When Ni4ErAs2 (P42/mnm) is measured, the volume is 13.98 Å³/atom (diffraction). According to r2SCAN, Ni4ErAs2 [P4_2/mnm] has a volume of 13.7 Å³ per atom. At the r2SCAN level, GaMnY [Amm2] shows a theoretical density of 5.77 g cm⁻³, an E_coh of 3.85 eV/atom and a total DOS at the Fermi energy of 0.283 per eV per atom. According to r2SCAN, TiAgF5 [Imma] has a formation enthalpy of -2.92 eV/atom. According to r2SCAN, Ni16Zr6Si7 [Fm-3m] has a theoretical density of 7.57 g cm⁻³, a decomposition energy (negative if stable) of -89 meV per atom, an E_coh of 5.66 eV/atom and a total DOS at the Fermi energy of 0.57 per eV per atom. At the r2SCAN level, ThHg2OF6 [Fd-3m] shows a formation enthalpy of -2.69 eV/atom. According to r2SCAN, Ti3NH4 [R-3m] has a theoretical density of 4.38 g cm⁻³, a decomposition energy (negative if stable) of -21 meV per atom, an E_coh of 4.44 eV/atom and a total DOS at the Fermi energy of 0.38 per eV per atom. At the PBE level, CrLa2O6 [I-42m] shows a theoretical density of 4.90 g cm⁻³, a decomposition energy (negative if stable) of 35 meV per atom and an E_coh of 6.28 eV/atom. According to HSE06, PbCsI3 [R-3] has a calculated direct gap Eg^dir of 3.96 eV. At the r2SCAN level, WNiBe [Cmcm] shows a net spin moment of 0.00 μB/atom. According to r2SCAN, AlLa2Ca [Cmcm] has a calculated band gap Eg of 0.00 eV. Experimentally, VF2 (P42/mnm) has a volume of 12.44 Å³/atom (diffraction). According to r²SCAN+U, VF2 [Pbcn] has a volume of 12.3 Å³ per atom. According to PBE, BaZnSe2O6 [R-3] has a theoretical density of 4.85 g cm⁻³, a decomposition energy (negative if stable) of 51 meV per atom and an E_coh of 4.14 eV/atom. According to r2SCAN, Pa2CrBaCN4 [Immm] has a net spin moment of 0.17 μB/atom. Experiment gives FeLiPO4 (orthorhombic olivine, Pnma) a saturation moment per atom of 0.6286 μB (single crystal, in a saturating field, 5 K, pulsed-field magnetization). According to r²SCAN+U, FeLiPO4 [Cmcm] has a net spin moment of 0.00 μB/atom. According to r2SCAN, InAl3Te6 [Cm] has a B0 of 17 GPa. According to PBE, Sn3Sc4Li [P-31m] has a volume of 22.9 Å³ per atom.